When Ag2ZnPbTe4 (I-4) is calculated with N12, the mean atomic volume is 32.5 A^3/atom.
When Tl2AsBi (I-42d) is calculated with DFT-LDA, the mean atomic volume is 34.0 A^3/atom.
We ran GGA-PBEsol on HfTaC2 (R-3m) and found that its mean atomic volume is 11.5 A^3/atom.
We ran PET-OMat-S (machine-learned potential) on Sc2Mn2RuSn (C2/m) and found that its mean atomic volume is 16.7 A^3/atom.
When TaSe2 (R-3m) (-0.75% uniaxial strain along [11-20]) is calculated with rVV10, the mean atomic volume is 23.1 A^3/atom. As measured, unstrained TaSe2 (P63/mmc) has a volume of 21.58 Å³/atom (diffraction).
We ran PET-MAD-S 1.6 (machine-learned potential) on ordered Ta0.5Nb0.5C (P-6) and found that its mean atomic volume is 12.3 A^3/atom.
We ran r²SCAN on Y6C3Se2S (C2/m) (ε_biax = +1% in the (001) plane) and found that its mean atomic volume is 20.1 A^3/atom.
When MoNb2CN2 (I4/mmm) is calculated with r2SCAN+D3(BJ)+SOC, the mean atomic volume is 10.6 A^3/atom.
When TiMo2Mn (F-43m) is calculated with r²SCAN, the mean atomic volume is 14.3 A^3/atom.
When SrPbO2 (Pmmn) is calculated with GGA-PBEsol, the mean atomic volume is 20.9 A^3/atom.
When Al2SSeTe (Cm) is calculated with r²SCAN, the mean atomic volume is 26.8 A^3/atom.
When Ag5Sn (C2) (ε_biax = -2% in the (100) plane) is calculated with PET-MAD-S 1.6 (machine-learned potential), the mean atomic volume is 18.0 A^3/atom.
When zinc-blende GaAs (F-43m) is calculated with DFT-LDA, the mean atomic volume is 22.3 A^3/atom. Experimentally, it has a volume of 22.59 Å³/atom (diffraction).
When Ag2CdGeSe3Te (Cm) (+1.6% biaxial strain in the (010) plane) is calculated with HSE, the mean atomic volume is 28.5 A^3/atom.
We ran HSE on Rh6CuNiAl4 (I4/mmm) (ε_biax = -1.5% in the (100) plane) and found that its mean atomic volume is 12.7 A^3/atom.
When Hg2AlBiO6 (R3) is calculated with MACE-MPA-0 (machine-learned potential), the mean atomic volume is 13.5 A^3/atom.
We ran r2SCAN+rVV10 on SrLa2S2F4 (I4/mmm) and found that its mean atomic volume is 17.9 A^3/atom.
We ran HSE06+D3(BJ) on ordered NbS0.5Se1.5 (P3m1) and found that its mean atomic volume is 19.3 A^3/atom.
We ran GGA-PBEsol on Zr2Si2TeSe (P4mm) (ε_biax = -1% in the (110) plane) and found that its mean atomic volume is 19.2 A^3/atom.
When TiZn (P4/nmm) is calculated with r²SCAN, the mean atomic volume is 15.4 A^3/atom.
We ran HISS on kesterite Cu2ZnGeTe4 and found that its mean atomic volume is 27.2 A^3/atom.
When BAs (R-3m) is calculated with GGA-PBEsol, the mean atomic volume is 13.8 A^3/atom. As measured, BAs (F-43m) has a volume of 13.63 Å³/atom (diffraction).
When TaNbCN (P-3m1) is calculated with r²SCAN, the mean atomic volume is 11.3 A^3/atom.
When NbPd2 (C2/m) is calculated with HSE, the mean atomic volume is 15.4 A^3/atom.